| Crystal | Space group | System | Functional | Remark | Result | experiment |
|---|---|---|---|---|---|---|
| Cd6ZnS7 | I-4m2 | point defect V_S^{×} (site 3 of 4), 28 atoms/cell | hybrid DFT (HSE06) | - | theoretical widest gap near the Fermi level 1.673 eV; theoretical gap between filled and empty levels 1.673 eV | - |
| beta-PtO2 | Pnnm | - | GW (G₀W₀@r²SCAN) | - | theoretical widest gap near the Fermi level 1.438 eV; theoretical gap between filled and empty levels 1.438 eV | PtO2 (P-3m1): band gap = 1.3 eV (film, optical) |
| KSnH | P-1 | - | TM | - | theoretical widest gap near the Fermi level 0.511 eV; theoretical gap between filled and empty levels 0.511 eV | - |
| Na2S2O7 | P-1 | point defect V_O^{×} (site 2 of 7), 44 atoms/cell | r²SCAN+D3(BJ) | - | theoretical widest gap near the Fermi level 5.261 eV; theoretical gap between filled and empty levels 5.261 eV | - |
| wolframite-type InNbO4 | - | point defect Bi_In, 1/4 substitution | hybrid DFT (HSE06) | - | theoretical widest gap near the Fermi level 3.724 eV; theoretical gap between filled and empty levels 3.724 eV | - |
| HfMnO4 | P2/c | N substituting for O (next to 2 Hf and 1 Mn), 1 in 16 | r²SCAN+rVV10 | not the ground state | theoretical widest gap near the Fermi level 1.008 eV; theoretical gap between filled and empty levels 1.008 eV | - |
| ordered Cd0.75Zn0.25S | Cc | - | HSE12s | - | theoretical widest gap near the Fermi level 2.377 eV; theoretical gap between filled and empty levels 2.377 eV | - |
| Zn7SeTe6 | R3m | - | WC | - | theoretical widest gap near the Fermi level 0.708 eV; theoretical gap between filled and empty levels 0.708 eV | - |
| AgAlTe2 | I-42d | point defect Fe_Al, x_Fe = 25% | DFT (r2SCAN) | doubtful | theoretical widest gap near the Fermi level 0.525 eV | undoped AgAlTe2 (chalcopyrite, I-42d): band gap = 2.2 eV |
| Cs2N3Br | P4/mbm | - | hybrid DFT (HSE06) | - | theoretical widest gap near the Fermi level 5.162 eV; theoretical gap between filled and empty levels 5.162 eV | - |
| ordered Sc0.375In0.25Al0.375N | R3m | - | DD-r²SCANH | - | theoretical widest gap near the Fermi level 2.104 eV; theoretical gap between filled and empty levels 2.104 eV | - |
| TiMnCoSn | F-43m | point defect Mo_Mn, 1/8 substitution | hybrid DFT (HSE06) | - | theoretical widest gap near the Fermi level 0.785 eV; theoretical gap between filled and empty levels 0.000 eV | - |
| orthorhombic Sb2S3 | - | point defect Na_Sb (3-fold site), 1/16 substitution | HSE06+D3(BJ) | - | theoretical widest gap near the Fermi level 1.479 eV; theoretical gap between filled and empty levels 0.000 eV | undoped Sb2S3 (Pnma): band gap = 1.7 eV (0 K) |
| In3Ga2Sb5 | Cm | neutral O interstitial, 30-atom cell | hybrid DFT (HSE06) | - | theoretical widest gap near the Fermi level 0.543 eV; theoretical gap between filled and empty levels 0.543 eV | - |
| Sr3Ga3Ge2NbO14 | P321 | point defect Co_Ga, 1/6 substitution | DFT-PBEsol | doubtful | theoretical widest gap near the Fermi level 0.565 eV | - |
| Hf2RuPdBi2 | Fdd2 | point defect Pt_Pd, 1/4 substitution | rev-vdW-DF2 | - | theoretical widest gap near the Fermi level 0.207 eV; theoretical gap between filled and empty levels 0.207 eV | - |
| Cs2ScCoBr6 | P-3m1 | point defect V_Cs^{×}, 30 atoms/cell | B3LYP | - | theoretical widest gap near the Fermi level 1.899 eV; theoretical gap between filled and empty levels 0.558 eV; net spin moment of the cell 7 μB; largest spin moment on one atom 2.155 μB | - |
| ordered W0.6Mo0.4S2 | - | point defect V_S^{×} (site 4 of 5) in a sheet, 30 atoms/cell | DFT (r2SCAN) | - | theoretical widest gap near the Fermi level 1.035 eV; theoretical gap between filled and empty levels 1.035 eV | - |
| La5AgS8 | I-4 | point defect V_S^{×} (site 1 of 2), 28 atoms/cell | hybrid DFT (HSE06) | - | theoretical widest gap near the Fermi level 1.210 eV; theoretical gap between filled and empty levels 1.210 eV | - |
| Tl2Sn2S3 | C2/c | point defect V_Sn^{×}, 28 atoms/cell | hybrid DFT (HSE06) | - | theoretical widest gap near the Fermi level 1.205 eV; theoretical gap between filled and empty levels 1.205 eV | - |
| Rb2MgZn2Se4 | C2/m | Cu substituting for Mg, 1 in 4 | DFT-PBEsol | doubtful | theoretical widest gap near the Fermi level 0.940 eV | - |
| AgCdInSe3 | Cm | point defect Na_Cd, 1/6 substitution | hybrid DFT (HSE06) | - | theoretical widest gap near the Fermi level 0.799 eV; theoretical gap between filled and empty levels 0.000 eV | - |
| Mg2GeO4 | Fddd | point defect V_O^{×}, 28 atoms/cell | hybrid DFT (HSE06) | - | theoretical widest gap near the Fermi level 4.054 eV; theoretical gap between filled and empty levels 4.054 eV | Mg2GeO4 (spinel, Fd-3m): optical gap = 5.1 eV (film, spectroscopic ellipsometry) |
| CdSnGeO4 | Pmc2_1 | - | HISS | - | theoretical widest gap near the Fermi level 1.749 eV; theoretical gap between filled and empty levels 1.749 eV | - |
| As2SSe2 | P-1 | Sn substituting for As (next to 3 Se), 1 in 12 | TASK | - | theoretical widest gap near the Fermi level 0.639 eV; theoretical gap between filled and empty levels 0.000 eV | undoped As2SSe2 (amorphous): optical gap = 1.94 eV |
| Cu2ZnSnS4 | I-4 | Na substituting for Cu (site 2 of 2), 1 in 8 | hybrid DFT (HSE06) | - | theoretical widest gap near the Fermi level 1.519 eV; theoretical gap between filled and empty levels 1.519 eV | - |
| Pb3O4 | Pbam | point defect P_O (3-fold site), 1/16 substitution | hybrid DFT (HSE06) | - | theoretical widest gap near the Fermi level 1.051 eV; theoretical gap between filled and empty levels 0.150 eV; net spin moment of the cell 1 μB; largest spin moment on one atom 0.421 μB | undoped Pb3O4 (red lead, P42/mbc): band gap = 2.14 eV |
| AsS2 | P2_1 | - | M06-2X | - | theoretical widest gap near the Fermi level 4.600 eV; theoretical gap between filled and empty levels 4.600 eV | - |
| BaCrS2 | P4/nmm | - | GW (G₀W₀@r²SCAN) | - | theoretical widest gap near the Fermi level 1.144 eV; theoretical gap between filled and empty levels 1.144 eV | - |
| ordered Cd0.2Zn0.8S0.8Se0.2 | I-4m2 | - | DFT (LDA) | - | theoretical widest gap near the Fermi level 1.304 eV; theoretical gap between filled and empty levels 1.304 eV | - |
| BaScCuSe3 | Cmcm | point defect Pb_Cu, x_Pb = 25% | DFT-PBEsol | - | theoretical widest gap near the Fermi level 0.551 eV; theoretical gap between filled and empty levels 0.000 eV | - |
| ordered Si0.5Ge0.5 | P1 | point defect Si_Ge^{×} (site 4 of 7), 28 atoms/cell | Hartree-Fock | - | theoretical widest gap near the Fermi level 6.207 eV; theoretical gap between filled and empty levels 6.207 eV | Si0.5Ge0.5 (alloy, amorphous): optical gap = 1.45 eV (film, hydrogenated a-Si,Ge:H, about 50 at.% Ge, glow discharge, Tauc plot) |